DFT results

Within r²SCAN, orthorhombic Mg2NiY (Cmcm) is found to have a shear modulus of 28.1 GPa, a Young's modulus of 73.1 GPa, a Poisson ratio of 0.30, a density of 3.94 g/cm³, a hydrostatic bulk modulus of 60.7 GPa and a universal anisotropy index of 1.4.
monoclinic CeCl5K (C2/c) was studied in r2SCAN+rVV10, where its shear modulus equals 6.4 GPa, its Young's modulus equals 16.2 GPa, its Poisson ratio equals 0.26, its density equals 2.78 g/cm³, its hydrostatic bulk modulus equals 5.9 GPa and its universal anisotropy index equals 5.6.
tetragonal Ge2LaPd5Y (P4/mmm) was studied in r²SCAN, where its shear modulus equals 37.4 GPa, its Young's modulus equals 102 GPa, its Poisson ratio equals 0.36, its density equals 9.06 g/cm³, its hydrostatic bulk modulus equals 119 GPa and its universal anisotropy index equals 0.24.
monoclinic NiSi3Ti3 (C2/m) was studied in r²SCAN, where its shear modulus equals 83.3 GPa, its Young's modulus equals 214 GPa, its Poisson ratio equals 0.28, its density equals 4.81 g/cm³, its hydrostatic bulk modulus equals 165 GPa and its universal anisotropy index equals 0.36.
α-hafnium nitride bromide was studied in r2SCAN+rVV10, where its shear modulus equals 32.9 GPa, its Young's modulus equals 79.5 GPa, its Poisson ratio equals 0.21, its density equals 7.18 g/cm³, its hydrostatic bulk modulus equals 29.3 GPa and its universal anisotropy index equals 6.0.
cubic Al2CMnTa3 (Fd-3m) was studied in r²SCAN, where its shear modulus equals 156 GPa, its Young's modulus equals 371 GPa, its Poisson ratio equals 0.19, its density equals 11.1 g/cm³, its hydrostatic bulk modulus equals 202 GPa and its universal anisotropy index equals 0.00.
Within r²SCAN, triclinic Au5Cu2Pd2 (P-1) is found to have a shear modulus of 36.1 GPa, a Young's modulus of 101 GPa, a Poisson ratio of 0.40, a density of 15.6 g/cm³, a hydrostatic bulk modulus of 161 GPa and a universal anisotropy index of 1.0.
Within r²SCAN, orthorhombic YBO3 (yttrium borate) (Cmcm) is found to have a shear modulus of 102 GPa, a Young's modulus of 256 GPa, a Poisson ratio of 0.26, a density of 4.50 g/cm³, a hydrostatic bulk modulus of 173 GPa and a universal anisotropy index of 0.20. Experiment gives YBO3 (monoclinic pseudo-vaterite, C2/c) a bulk modulus of 164 GPa (high-pressure powder XRD).
Within r²SCAN, monoclinic ordered LaMg1.5Zn0.5Ni (Cm) is found to have a shear modulus of 20.7 GPa, a Young's modulus of 55.6 GPa, a Poisson ratio of 0.34, a density of 5.23 g/cm³, a hydrostatic bulk modulus of 58.1 GPa and a universal anisotropy index of 4.1.
B2 AgZn was studied in r²SCAN, where its shear modulus equals 26.2 GPa, its Young's modulus equals 72.8 GPa, its Poisson ratio equals 0.39, its density equals 9.29 g/cm³, its hydrostatic bulk modulus equals 109 GPa and its universal anisotropy index equals 11.
cubic AgBa2Sb (Fm-3m) was studied in r2SCAN+rVV10, where its shear modulus equals 19.7 GPa, its Young's modulus equals 49.3 GPa, its Poisson ratio equals 0.25, its density equals 5.95 g/cm³, its hydrostatic bulk modulus equals 33.0 GPa and its universal anisotropy index equals 0.01.
Within r²SCAN, tetragonal CGaScTi2 (P4/mmm) is found to have a shear modulus of 106 GPa, a Young's modulus of 255 GPa, a Poisson ratio of 0.20, a density of 4.82 g/cm³, a hydrostatic bulk modulus of 141 GPa and a universal anisotropy index of 0.20.
Ta4NiSi (P4/mcc) was studied in r²SCAN, where its shear modulus equals 134 GPa, its Young's modulus equals 337 GPa, its Poisson ratio equals 0.25, its density equals 14.2 g/cm³, its hydrostatic bulk modulus equals 228 GPa and its universal anisotropy index equals 0.02.
Within r²SCAN, tetragonal B2Fe3 (P4/mbm) is found to have a shear modulus of 159 GPa, a Young's modulus of 388 GPa, a Poisson ratio of 0.22, a density of 7.11 g/cm³, a hydrostatic bulk modulus of 232 GPa and a universal anisotropy index of 0.23.
Within r²SCAN, zircon-type ScPO4 (I41/amd) is found to have a shear modulus of 88.3 GPa, a Young's modulus of 226 GPa, a Poisson ratio of 0.28, a density of 3.69 g/cm³, a hydrostatic bulk modulus of 165 GPa and a universal anisotropy index of 1.2. Experiment gives it a density of 3.7 g/cm³ (tetragonal).
Hf (P6/mmm) was studied in r²SCAN, where its shear modulus equals 68.6 GPa, its Young's modulus equals 171 GPa, its Poisson ratio equals 0.25, its density equals 13.4 g/cm³, its hydrostatic bulk modulus equals 112 GPa and its universal anisotropy index equals 0.24. As measured, Hf (P63/mmc) has a Young's modulus of 142.9 GPa (Voigt-Reuss-Hill average from elastic constants) and a bulk modulus of 108.5 GPa (Voigt-Reuss-Hill average from elastic constants). As measured, Hf (hcp, P63/mmc) has a shear modulus of 56 GPa, a Poisson's ratio of 0.26 and a density of 13.3 g/cm³ (298 K).